Computed values

Q: What does SCAN+rVV10 give for SrPb2Se3 in P-3m1, no. 164?
A: The average volume per atom is 29.6 Å³/atom.

Task: estimate the MS2 result for wurtzite indium nitride.
Answer: average volume per atom 15.7 Å³/atom
When it is measured, the volume is 15.39 Å³/atom (diffraction).

Q: What does LDA give for Sn3P4 in P-43m, no. 215?
A: The calculated lowest direct bandgap is 0.714 eV.

Q: What does HSE06 give for ordered In0.6Ga0.4As in Imm2, no. 44?
A: The calculated lowest direct bandgap is 0.630 eV.

Task: estimate the CHGNet 0.3.0 (machine-learned potential) result for FeCo2Sb in I4/mmm.
Answer: wavenumber of the lowest-lying optical phonon at the Brillouin zone centre (negative if imaginary) -29.81 cm^-1

Task: estimate the rMS-RPBEl result for trigonal barium disilicide in P-3m1, no. 164 (-0.8% axial strain in the [11-20] direction).
Answer: average volume per atom 25.6 Å³/atom
Experiment gives unstrained BaSi2 (P-3m1) a volume of 25.20 Å³/atom (diffraction).

Q: What does PET-MAD-S 1.6 (machine-learned potential) give for lithium aluminum disulfide in R-3m, no. 166 (remark: without LO-TO splitting)?
A: The highest optical phonon frequency at Γ is 483 cm^-1.

Task: estimate the PBEsol result for ScAlTa2O8 in Imm2, no. 44.
Answer: me* 0.87 mₑ